Computed values

- CH3Cl (Cmc2_1, orthorhombic), 1.5 GPa: HSE06+BSE binding energy of the lowest direct exciton 2.486 eV, energy of the lowest bright exciton 6.358 eV, refractive index at 589 nm with excitons 1.760
- rock-salt CaO, +1.5% [110]/[001] shear strain: HSE06+BSE binding energy of the lowest direct exciton 0.480 eV, energy of the lowest bright exciton 5.116 eV, refractive index at 589 nm with excitons 2.024 [observed: unstrained CaO (Fm-3m): refractive index 1.837 (at 600 nm)]
- Lu2Si2O7 (C2/m, monoclinic), +1.5% biaxial strain parallel to (100): HSE06+BSE (remark: doubtful) binding energy of the lowest direct exciton 0.961 eV, energy of the lowest bright exciton 5.542 eV, refractive index at 589 nm with excitons 1.843 [observed: Lu2Si2O7 (C2/m): refractive index 1.74 (Ce-doped)]
- YMg2SbO6 (R3, rhombohedral): HSE06+BSE binding energy of the lowest direct exciton 1.011 eV, energy of the lowest bright exciton 4.657 eV, refractive index at 589 nm with excitons 1.951
- wolframite-type MgMoO4 (P2/c, monoclinic), -1.2% biaxial strain parallel to (001): HSE06+BSE binding energy of the lowest direct exciton 0.745 eV, energy of the lowest bright exciton 3.330 eV, refractive index at 589 nm with excitons 2.382 [observed: unstrained MgMoO4 (C2/m): refractive index 1.84 (powder, at 589 nm, greatest principal value, grain immersion in white light)]
- AcGaF6 (R-3m, rhombohedral), 4 GPa: HSE06+BSE binding energy of the lowest direct exciton 1.231 eV, refractive index at 589 nm with excitons 1.640
- NaBaSF (P4/nmm, tetragonal): G0W0+BSE binding energy of the lowest direct exciton 0.662 eV, energy of the lowest bright exciton 4.917 eV, refractive index at 589 nm with excitons 1.919
- CaGeP2O8 (C2/m, monoclinic), at the lattice parameters of CaSnP2O8: HSE06+BSE binding energy of the lowest direct exciton 1.198 eV, refractive index at 589 nm with excitons 1.731
- ScSi2TaO8 (I-4m2, tetragonal): HSE06+BSE binding energy of the lowest direct exciton 0.811 eV, energy of the lowest bright exciton 4.811 eV, refractive index at 589 nm with excitons 2.102
- CrVO4-type InVO4: HSE06+BSE binding energy of the lowest direct exciton 1.092 eV, energy of the lowest bright exciton 3.746 eV, refractive index at 589 nm with excitons 2.091
- SiBr4 (I-42m), at 1 GPa: G0W0+BSE binding energy of the lowest direct exciton 1.641 eV, energy of the lowest bright exciton 5.871 eV, refractive index at 589 nm with excitons 1.854
- Li2GaO2F (P-3m1, trigonal): HSE06+BSE binding energy of the lowest direct exciton 0.771 eV, refractive index at 589 nm with excitons 1.816